| crystal | symmetry | system | theory | remark | result | expt. |
|---|---|---|---|---|---|---|
| ZnPd₂Lu₄Mg | R3̄m | +2.4% biaxial strain in the (0001) plane, other dimensions held | DFT-PBE | - | average nearest-neighbour interatomic distance 3.011 angstrom; d_min(Mg–first shell) 3.135 angstrom; maximum first-shell Mg–neighbour separation r_max 3.483 angstrom | - |
| Hf2VO6 | P-3m1 | - | DFT-PBE | doubtful: it includes the strain energy of another functional's geometry | formation energy -2.95 eV/atom | - |
| CaCr2PAs | I4mm | - | DFT-PBEsol | - | formation energy -0.54 eV/atom | - |
| R8 elemental silicon | R3̄ | - | DFT-PBE | - | bulk elastic modulus 80 GPa | bulk modulus = 108 GPa (Si-XII (r8), pressure derivative fixed at 5, compression) |
| rhombohedral BiFeO3 | R3c | - | DFT-PBE | - | unit-cell edge length a 5.619 angstrom; c-axis lattice parameter 14.01 angstrom; theoretical density 8.134 g/cc; average nearest-neighbour interatomic distance 2.026 angstrom; d_min(Bi–first shell) 2.309 angstrom; maximum first-shell Bi–neighbour separation r_max 2.489 angstrom | a = 5.571, c = 13.868 Å (rhombohedrally distorted perovskite, single crystal, 300 K, hexagonal setting, single-crystal X-ray diffraction), density = 8.33 g/cm³ (rhombohedral R3c, powder, X-ray density, XRD Rietveld) |
| C₄Si | R3̄m | - | GFN1-xTB (tight binding) | - | V/N 7.7 A^3/atom | - |
| IrWO₆ | P4/mmm | -0.5% biaxial strain in the (100) plane | DFT (LDA) | - | electronic density of states near the Fermi level (within about 0.2 eV) 0.394 states/eV per atom | - |
| Hg₆STe₅ | Cm | - | Stillinger-Weber (force field) | without LO-TO splitting | highest Γ-point phonon frequency 318 cm-1 | - |
| CuCdInO3 | P3m1 | - | DFT-PBEsol | - | formation energy -0.96 eV/atom | - |
| Fe₂NbZr | Amm2 | - | DFT (LDA) | doubtful: it includes the strain energy of another functional's geometry | formation energy -0.07 eV/atom | - |
| Cr3PtN | Pm-3m | +1.2% biaxial strain in the (111) plane | MACE-MPA-0 (machine-learned potential) | - | strain energy 2.764 meV atom⁻¹; average in-plane normal stress (+ tensile, − compressive) 3.180 GPa | - |
| SiAl₆ | C2/m | - | PET-OMat-S (machine-learned potential) | - | V/N 16.2 A^3/atom | - |
| PbGaCu₆ | Pmm2 | - | PBEsol+D3(BJ) | - | electronic density of states near the Fermi level (within about 0.2 eV) 0.292 states/eV per atom | - |
| WSnO₅ | Pmn2₁ | at 6 GPa | DFT-PBE | - | V/N 14.2 A^3/atom | - |
| SrTiO3 | Amm2 | - | GW (G0W0 from PBE) | - | calculated lowest direct bandgap 4.114 eV | SrTiO3 (perovskite, Pm-3m): smallest direct gap = 3.75 eV (ellipsometry) |
| InAu | P4/mmm | +1% uniaxial strain along [001] | MACE-MPA-0 (machine-learned potential) | - | softest optical mode frequency at q = 0 (negative if unstable) 51.39 cm-1 | - |
| MoKCsF₆ | F4̄3m | +0.8% uniaxial strain along [111] | DFT (LDA) | - | magnetic moment 0.22 μB/atom | - |
| W₂SSeTe₂ | P3m1 | at 0.5 GPa | r2SCAN+rVV10 | doubtful | m_e* 0.49 m_e | - |
| Sn₂VSc | Pmn2₁ | spins alternating (001) planes | DFT-PBEsol | - | unit-cell edge length a 4.312 angstrom; lattice parameter b 6.999 angstrom; c-axis lattice parameter 5.453 angstrom; theoretical density 6.726 g/cc; average nearest-neighbour interatomic distance 2.764 angstrom | - |
| Ga₃NPAs | Imm2 | - | WC | doubtful: it includes the strain energy of another functional's geometry | formation energy -0.22 eV/atom | - |
| ScBiSe2Te | R3m | - | PBE+D3(BJ) | - | m_e* 0.70 m_e | - |
| Ca2ZrTiO6 | P4/mmm | - | r2SCAN+rVV10 | - | formation energy -3.43 eV/atom | - |
| Na2SiO3 | Cmc21 | +1% biaxial strain in the (010) plane | DFT-PBEsol | - | static dielectric constant ε_0 5.7 | - |
| La2ScAlO6 | P4/mmm | - | DFT-PBE | - | harmonic mean of the directional hole effective masses 0.770 m_e | - |